Computed values

optB88-vdW run on HfW2NbSi4 [Pm, no. 6] finished: near-Fermi-level density of states (DOS, window half-width ≈ 0.2 eV) = 0.423 states/eV per atom
DFT-PBEsol run on KAg2RhF6 [R-3, no. 148] (remark: without LO-TO splitting) finished: highest optical phonon frequency at Γ = 505 cm⁻¹
r²SCAN+rVV10 run on In2GaB6 [R-3m, no. 166] finished: formation enthalpy = 0.49 eV per atom
DFT (r2SCAN) run on PbBi2SnO6 [R3] (remark: without LO-TO splitting) finished: highest optical phonon frequency at Γ = 573 cm⁻¹
WC run on zinc-blende mercury telluride, (001) biaxial strain, ε = -2.4% finished: average volume per atom = 34.3 Å^3/atom; vs lab value: unstrained HgTe (F-43m): volume 33.50 Å³/atom (diffraction)
DFT-PBEsol run on ScZn2SbO6 [R3, no. 146], +3.6% axial strain along [0001] at fixed cross-section finished: elastic strain energy = 10.81 meV atom⁻¹, uniaxial stress (tension positive) = 8.435 GPa
DFT-PBEsol run on Cu2ZnGeS3Te [Cm, no. 8], shear strain of +4.5% between the [001] and [010] directions finished: elastic strain energy = 4.600 meV atom⁻¹, shear stress = 1.637 GPa
DFT (r2SCAN) run on BaMgB2O5 [C2, no. 5], (100) biaxial strain, ε = +0.5% finished: average volume per atom = 13.2 Å^3/atom
PBEsol+DMFT run on MnCo3 [R-3m, no. 166] finished: maximum long-time d-shell magnetic moment in the paramagnetic phase = 2.975 Bohr magnetons, largest instantaneous d-electron local moment = 3.310 Bohr magnetons
MACE-MPA-0 (machine-learned potential) run on CrNi3S4 [P-43m] finished: Hill shear modulus = 19.34 GPa, VRH-averaged elastic modulus E = 52.13 GPa, stiffness matrix element C11 = 105.3 GPa, stiffness matrix element C12 = 32.84 GPa, stiffness matrix element C44 = 12.35 GPa, polycrystalline Poisson's ratio ν (Hill average) = 0.348
DFT-PBEsol run on PbPdPt2O6 [Cmmm, no. 65] (remark: without LO-TO splitting) finished: highest optical phonon frequency at Γ = 628 cm⁻¹
PET-OMat-S (machine-learned potential) run on Co3In2B2 [Cmmm, no. 65] finished: average volume per atom = 11.9 Å^3/atom
DFT-PBEsol run on Sr5Al [R32, no. 155] finished: average volume per atom = 42.6 Å^3/atom
DFT (r2SCAN) run on K4SeSO6 [P3m1], -1% biaxial strain in the (0001) plane finished: ε⊥ (normal to the (0001) plane) = 1.011 %
TM run on Hf4PbGe [I422, no. 97] finished: formation enthalpy = -0.35 eV per atom
r²SCAN+SOC run on Ir3Zn [I4/mmm, no. 139] finished: average volume per atom = 14.0 Å^3/atom
DFT-PBEsol run on Ni2CuIn [P4/mmm, no. 123], in the unit cell of Pd2CuIn finished: near-Fermi-level density of states (DOS, window half-width ≈ 0.2 eV) = 0.435 states/eV per atom, mean magnitude of the group velocity on the Fermi surface = 3.759 10⁵ m/s, maximum site-projected spin moment = 0.000 Bohr magnetons
DFT-PBEsol run on rock-salt cadmium selenide, (110) biaxial strain, ε = -1.2% finished: near-Fermi-level density of states (DOS, window half-width ≈ 0.2 eV) = 0.297 states/eV per atom, mean magnitude of the group velocity on the Fermi surface = 4.226 10⁵ m/s, elastic strain energy = 2.283 meV atom⁻¹, average of the two in-plane principal stresses (tension taken as positive) = -1.429 GPa
DFT-PBEsol run on HfZrGe2O8 [I-4m2, no. 119], +3% biaxial strain in (100), no Poisson relaxation finished: elastic strain energy = 32.87 meV atom⁻¹, average of the two in-plane principal stresses (tension taken as positive) = 13.95 GPa
PET-MAD-S 1.6 (machine-learned potential) run on B2Al3P2As3 [R3m, no. 160] finished: Hill shear modulus = 60.43 GPa, VRH-averaged elastic modulus E = 148.5 GPa, stiffness matrix element C11 = 167.2 GPa, stiffness matrix element C12 = 45.57 GPa, stiffness matrix element C13 = 42.97 GPa, stiffness matrix element C33 = 230.5 GPa
MS-B86bl run on PbB2HfS6 [R-3, no. 148] finished: calculated direct band gap = 1.738 eV
DFT (LDA) run on Cu3Au-type Pt3Cd, (001) biaxial strain, ε = -0.8% finished: minimum optical phonon frequency ω_min at the Γ point (imaginary modes negative) = 117.9 cm⁻¹
hybrid DFT (HSE06) run on FeCu2Ga4 [I4/mmm, no. 139] finished: average volume per atom = 14.1 Å^3/atom
r²SCAN+D3(BJ)-ATM run on Ag2SbAlTe4 [I-4, no. 82] finished: electron band mass = 0.54 m_0
DFT-PBEsol run on SrCa2AgN [P4/mmm, no. 123] (remark: without LO-TO splitting) finished: highest optical phonon frequency at Γ = 292 cm⁻¹
DFT-PBEsol run on RbK2Cu3P2 [R-3m, no. 166] finished: formation enthalpy = -0.31 eV per atom
TASK run on Ti2VSi3 [Amm2, no. 38], +1.6% biaxial strain in (100), no Poisson relaxation finished: near-Fermi-level density of states (DOS, window half-width ≈ 0.2 eV) = 0.535 states/eV per atom
DFT-PBEsol run on Au2PdZn [P4/mmm, no. 123] finished: stiffness matrix element C33 = 182.2 GPa, stiffness matrix element C44 = 73.08 GPa, polycrystalline Poisson's ratio ν (Hill average) = 0.403, aggregate compressional wave velocity VP = 3.756 km s⁻¹, vt (polycrystal) = 1.515 km s⁻¹, ΘD (elastic) = 205.2 K
DFT-PBEsol run on Ti2MoAl [Fm-3m, no. 225] finished: average volume per atom = 15.5 Å^3/atom
hybrid DFT (HSE06) run on CaInSCl [R3m, no. 160] finished: calculated band gap = 2.94 eV
PET-OMAD-S (machine-learned potential) run on Au5Ag [Cmmm], +0.5% uniaxial strain along [010] (remark: without LO-TO splitting) finished: highest optical phonon frequency at Γ = 150 cm⁻¹
DFT-PBEsol run on NaGaSnO4 [I-4, no. 82] finished: minimum optical phonon frequency ω_min at the Γ point (imaginary modes negative) = 137.0 cm⁻¹, mean electronic dielectric constant ε∞ = 3.207, orientation-averaged phonon thermal conductivity at room temperature = 3.438 W/m·K, 300 K lattice thermal conductivity (LTC) transverse to the c axis = 3.663 W/m·K, c-axis κ_lat at room temperature = 2.990 W/m·K, isotopically pure lattice thermal conductivity κ_pure at room temperature, averaged over x, y and z = 3.452 W/m·K